{"formula": "BeCdSeTe", "sg": "Pmm2", "case": "+1.5% biaxial strain in the (100) plane", "xc": "HISS", "calculated direct gap Eg,dir [eV]": 1.960, "strain energy Es [meV/atom]": 4.174, "avg. in-plane stress (+ = tension) [GPa]": 1.748}
{"formula": "BaSr3SbBr5", "sg": "Imm2, orthorhombic", "xc": "DFT-HSE06", "calculated direct gap Eg,dir [eV]": 2.108}
{"formula": "In3Al4P7", "sg": "R3m, rhombohedral", "case": "on the lattice of In3Al4As7", "xc": "HSE12s+SOC", "calculated direct gap Eg,dir [eV]": 1.828}
{"formula": "LiYPdSi", "sg": "F-43m, cubic", "xc": "HSE12s", "calculated direct gap Eg,dir [eV]": 1.046}
{"formula": "β-HfMo2O8", "case": "+1% biaxial strain in the (001) plane", "xc": "DFT-HSE06", "calculated direct gap Eg,dir [eV]": 4.546, "strain energy Es [meV/atom]": 1.507, "avg. in-plane stress (+ = tension) [GPa]": 1.760}
{"formula": "1T-SnS2", "case": "+2.25% shear strain between [1-100] and [0001]", "xc": "r2SCAN+D3(BJ)", "calculated direct gap Eg,dir [eV]": 2.225, "expt.": "unstrained SnS2 (P-3m1): smallest direct gap = 2.88 eV (optical measurement)"}
{"formula": "Rb4HCl2Br", "sg": "P2/m, monoclinic", "case": "-0.5% uniaxial strain along [100]", "xc": "GW (G0W0@HSE06)", "calculated direct gap Eg,dir [eV]": 6.533}
{"formula": "TaGaSeCl4", "sg": "C2, monoclinic", "xc": "DFT-HSE06", "calculated direct gap Eg,dir [eV]": 2.871}
{"formula": "delafossite ScCuO2", "sg": "R-3m, rhombohedral", "xc": "OFR2", "calculated direct gap Eg,dir [eV]": 2.297, "expt.": "optical gap = 3.88 eV (3-layer polytype, powder, UV-vis absorption spectra)"}
{"formula": "Au2InGaO4", "sg": "Pmma", "xc": "r2SCANh", "remark": "doubtful", "calculated direct gap Eg,dir [eV]": 0.940}
{"formula": "rutile-type ZrO2", "case": "at 4 GPa", "xc": "DFT-HSE06", "calculated direct gap Eg,dir [eV]": 5.218, "expt.": "ZrO2 (monoclinic, P21/c) at ambient pressure: smallest direct gap = 5.3 eV (electron energy loss spectroscopy)"}
{"formula": "ordered BaTe0.75Se0.25", "sg": "Pm-3m, cubic", "case": "on the lattice of Ba4PoTe3", "xc": "HSE12", "calculated direct gap Eg,dir [eV]": 2.761}